GGA-PBEsol predicts that TiTaIr2 (space group P4/mmm) has a theoretical bandgap of 0.00 eV.
HSE06@PBE predicts that Cs2Te3 (space group Cmc21) has a theoretical bandgap of 1.09 eV.
mTASK gives the silver chloride (1 0 0) surface (space group P4_2/mnm, no. 136) (14.1 Å thick film) a theoretical bandgap of 2.47 eV. Experiment gives bulk AgCl (Fm-3m) a band gap of 3.0 eV.
HSE06 hybrid DFT gives cobalt aluminide (space group P2_13, no. 198) a theoretical bandgap of 0.46 eV. Experiment gives CoAl (Pm-3m) a band gap of 0 eV (metallic, no gap).